Computed values

Q: What does evGW@r2SCAN give for γ-InSe in R3m, No. 160 (sheared by +2.25% between the [11̄00] and [112̄0] axes)?
A: The calculated bandgap is 1.53 eV.
Measurements on unstrained InSe (γ, R3m) find a band gap of 1.25 eV (single crystal, 298 K, PL peak energy, exfoliated multilayer flake about 20 nm thick, photoluminescence).

Task: estimate the hybrid DFT (HSE06) result for BaO in F4̄3m, No. 216.
Answer: calculated bandgap 3.49 eV
When BaO (Fm-3m) is measured, the band gap is 3.9 eV.

Task: estimate the DFT (LDA) result for AlInAsSb in P222₁, No. 17.
Answer: calculated bandgap 0.16 eV

Q: What does r2SCAN+SOC give for AuGeAs₂ in C2/m, No. 12 (pressure: 10 GPa)?
A: The calculated bandgap is 0.00 eV.

Task: estimate the DFT (LDA) result for Al₇As₄Sb₃ in R3m, No. 160 (using the Al₇P₄Sb₃ cell parameters).
Answer: calculated bandgap 0.49 eV
As measured, Al7As4Sb3 (alloy, F-43m) has a band gap of 1.64 eV (film, photocurrent spectrum).

Q: What does hybrid DFT (HSE06) give for NbKRb₂O₄ in I4̄2m, No. 121?
A: The calculated bandgap is 4.67 eV.

Q: What does PBEsol+DMFT give for VZrI₆ in P3̄1m, No. 162 (remark: not the ground state)?
A: The calculated bandgap is 1.12 eV.

Task: estimate the r2SCAN+rVV10 result for TiTaGe in P6̄2m, No. 189.
Answer: calculated bandgap 0.00 eV

Q: What does hybrid DFT (HSE06) give for ordered Al₁.₅In₀.₅S₃ in Cm, No. 8?
A: The calculated bandgap is 3.46 eV.

Q: What does DFT-PBEsol give for AlSc₄YN₆ in P3̄m1, No. 164?
A: The calculated bandgap is 0.00 eV.

Q: What does hybrid DFT (HSE06) give for ordered Cd₀.₄Zn₀.₆O in Cm, No. 8 (-2.4% [100] uniaxial strain)?
A: The calculated bandgap is 1.59 eV.
Experiment gives Cd0.4Zn0.6O (alloy, wurtzite, P63mc) an optical gap of 2.95 eV (direct, electrodeposited polycrystalline film, optical transmission).

Q: What does hybrid DFT (HSE06) give for GeHfO₃ in R3m, No. 160?
A: The calculated bandgap is 4.74 eV.